Computed values

Compound; Symmetry; System; Theory; Calculated band gap [eV]; lab value
TiGeSi; C2/c, no. 15; ε_biax = -1.6% in the (001) plane; WC; 0.00; -
TiSiO4; Cmmm; -; B3LYP; 2.99; -
Co₂VSi₆; P3̄m1, no. 164; -; PBE; 0.00; -
HgSnCO; R3m, no. 160; shear strain of +3.6% between the [11̄00] and [0001] directions; PBE; 0.00; -
SnGe3Si8; P3m1; +2.4% biaxial strain in the (0001) plane; PBE+rVV10L; 0.00; -
Pb₃ZrTi₂O₉; Pm, no. 6; -0.5% [010] uniaxial strain; r2SCAN; 2.45; -
CoFe; P6̄m2, no. 187; -1.5% biaxial strain parallel to (0001), zero out-of-plane strain; r2SCAN; 0.00; unstrained CoFe (phase not stated): band gap = 0 eV (metallic, no gap)
Sn₃GeO₄; Cm, no. 8; -; PBEsol; 1.32; -
h-BN; P63/mmc; +2.4% uniaxial strain along [11-20]; GW (G0W0@PBE); 4.96; unstrained BN (hexagonal, P63/mmc): band gap = 6.4 eV (approximate)
FeB-type HfSi; Pnma, no. 62; ε_biax = +2.4% in the (100) plane; RPBE; 0.00; -
Pb2HgS3; P3m1; -; HSE06@PBE; 1.01; -
cinnabar-type HgSe; -; ε_biax = +1.5% in the (0001) plane; HSEsol; 1.21; unstrained HgSe (F-43m): band gap = 0.0 eV (zero-gap material)
BaPb2Sn3O9; P4/mmm; -; PBE0@PBE; 3.56; -
HgMgS₂; P3m1, no. 156; -; GW (G0W0@PBE); 1.54; -
pre-perovskite PbTiO₃; I4/m, no. 87; -; PBE; 2.38; -
Li₄GeCO₆; C2, no. 5; pressure: 16 GPa; mBJ; 6.84; -
CdZnSn₂O₆; R3, no. 146; ε_biax = +3% in the (101̄0) plane; HSE06@PBE; 2.69; -
Y₂Sc₂AlIn₃N₈; P2, no. 3; -1.5% [001] uniaxial strain; B3LYP; 2.49; -
HgZnSSe; R3m, no. 160; -1.2% [0001] uniaxial strain; PBEsol; 0.00; -
Mo₄Se₇Te; Cm, no. 8; +2% [001] uniaxial strain; GFN1-xTB (tight binding); 0.99; -
AlP; P6₃/mmc, no. 194; -; LDA; 0.33; AlP (F-43m): band gap = 2.45 eV (300 K, indirect absorption edge)
ScInN2; Pmn21; -; B3PW91; 2.88; -
AsNbSe₄; -; atomically thin sheet, in the unit cell of AsNbS₄; HSE06; 0.00; -
CsRbPtCl₃Br₃; R3m, no. 160; -; PBE; 1.68; -
cubic SrF₂; -; -; PBE+D3(BJ); 6.94; -
HfTiN₂; Pmmn, no. 59; pressure: 4.5 GPa; WC; 0.00; -
GaAl3N4; P-43m; -3% biaxial strain in the (001) plane, other dimensions held; GW (G0W0@PBE); 4.75; Al0.75Ga0.25N (alloy, wurtzite, P63mc): band gap = 5.25 eV (film, 300 K, deep-UV photoluminescence)
Sr₂TiNbO₆; P4/mmm, no. 123; ε_biax = -1.5% in the (001) plane; PBE; 0.00; -
1T-HfS₂; -; -; PBE+D3(BJ); 0.86; band gap = 1.96 eV (indirect)
Al₂Ga₂P₃As; Pm, no. 6; +0.8% [100] uniaxial strain; HSE06@PBE; 1.90; -
Mg₂Zn₃O₅; Cm, no. 8; shear strain of +3% between the [010] and [001] directions; PBEsol+D3(BJ); 1.61; Zn0.6Mg0.4O (alloy, wurtzite, P63mc): optical gap = 4.35 eV (film, 298 K, approximate, excitonic absorption edge, barrier layers, optical transmittance)
Pb₂BiTaS₆; C2/m, no. 12; -; r²SCAN+rVV10; 0.69; -